First-principles data

Compound	Space group	measured	Method	Result
BiTa2TeSe3	R3m	-	r²SCAN+rVV10	average volume per atom 24.2 Å³/atom
Cs2SnICl3	Aem2	-	r²SCAN+rVV10	average volume per atom 39.4 Å³/atom
monoclinic CsVTeO₆	C2, monoclinic	-	hybrid DFT (HSE06)	clamped-ion dielectric permittivity ε(∞) 4.17; lowest zone-center optical phonon frequency -18 cm⁻¹; max. Gamma-point phonon frequency (incl. LO/TO splitting) 1017 cm⁻¹; max. principal BEC of V 9.50 e; maximum refractive index n over all polarization directions 2.11
orthorhombic Ti₃O₅	Immm, orthorhombic	Ti3O5 (Cmcm): volume = 10.77 Å³/atom (diffraction)	r²SCAN+rVV10	average volume per atom 10.6 Å³/atom
LuAuO2	R-3m	-	hybrid DFT (HSE06)	net spin moment 0.00 Bohr magnetons per atom
trigonal YInS₂	P-3m1, trigonal	-	optB86b-vdW	E_f -1.48 eV atom⁻¹
orthorhombic Li₄ScTaO₆	Immm, orthorhombic	-	DFT (r2SCAN)	calculated VBM–CBM gap 3.89 eV
orthorhombic Rb₂CdIn₄As	Pmmn, orthorhombic	-	r²SCAN+rVV10	calculated VBM–CBM gap 0.00 eV